Calculated properties

Formula	Space group	System	Method	Remark	Result	experiment
MnPt	P4/mmm	-	LDA	doubtful: it includes the strain energy of another functional's geometry	formation energy from the elements -0.14 eV/atom	-
cubic perovskite PbSnO3	-	initialized in Pm-3m symmetry	MACE-MPA-0 (machine-learned potential)	-	volume per atom 14.0 Å3/atom	PbSnO3 (Fd-3m): volume = 15.39 Å³/atom (diffraction)
tetragonal Ba3ZrTi2O9	P4mm, no. 99	[001] axis strained by +1%, remaining dimensions unchanged	r²SCAN	-	calculated VBM–CBM gap 2.20 eV	-
trigonal ScTaS2	P-3m1, no. 164	biaxially strained by +1.5% in the (11-20) plane	optB86b-vdW	doubtful	N(E) within ~0.2 eV of EF 0.286 states/eV per atom; mean carrier speed at the Fermi energy 3.026 10⁵ m/s	-
α-CsCl	Pm-3m	-	HSE06@PBE	-	calculated minimum vertical band gap 6.643 eV	band gap = 8.3 eV
cadmoselite (CdSe)	-	biaxially strained by +1.6% in the (11-20) plane, cell otherwise fixed	GGA-PBEsol	-	lowest ω_opt(Γ) (< 0 if imaginary) 34.52 cm⁻¹	-
orthorhombic GaInAsSb	Pmm2, no. 25	uniaxial [010] strain of +2%	TASK	-	calculated VBM–CBM gap 0.00 eV	-
orthorhombic MnFe7	Cmmm, no. 65	biaxially strained by -0.5% in the (010) plane	LDA (VWN)	-	N(E) within ~0.2 eV of EF 1.093 states/eV per atom; spin polarization near EF 41.98 %; maximum site-projected spin moment 2.120 μ_B	-